DFT results

Task: estimate the MACE-MPA-0 (machine-learned potential) result for MnCo2Bi [#71].
Answer: highest zone-centre vibration of the computed cell 199.5 cm⁻¹

Q: What does SCAN+rVV10 give for TaW5Nb2 [I4/mmm] (on the lattice of TaW5Mo2)?
A: The density of states within about 0.2 eV of the Fermi level is 0.409 states/eV per atom.

Q: What does r²SCAN give for Mo3AsP2 [#190]?
A: The volume is 15.0 Å³ per atom.

Task: estimate the HSE06+D3(BJ) result for gallium telluride [#166] (uniaxial [11-20] strain of +1.5%, laterally clamped).
Answer: calculated smallest direct gap 1.078 eV, energy relative to the unstrained cell 1.682 meV/atom and uniaxial stress, positive in tension 1.233 GPa
When GaTe (P63/mmc) is measured, the smallest direct gap is 1.45 eV (film, optical transmission).

Q: What does HSE06 give for Mg2PdGa3 [Pmm2]?
A: The calculated band gap is 0.00 eV.

Task: estimate the MACE-MPA-0 (machine-learned potential) result for CaAu2GeS2Se2 [#5].
Answer: volume 27.3 Å³ per atom

Q: What does PBEsol give for Ba2CrNbS4O2 [#139] (remark: not the ground state)?
A: The volume is 18.6 Å³ per atom.

Task: estimate the PBEsol result for VPt3 [#221] (uniaxial [001] strain of +3%, laterally clamped).
Answer: lowest optical phonon at the zone centre (negative if imaginary) 95.83 cm⁻¹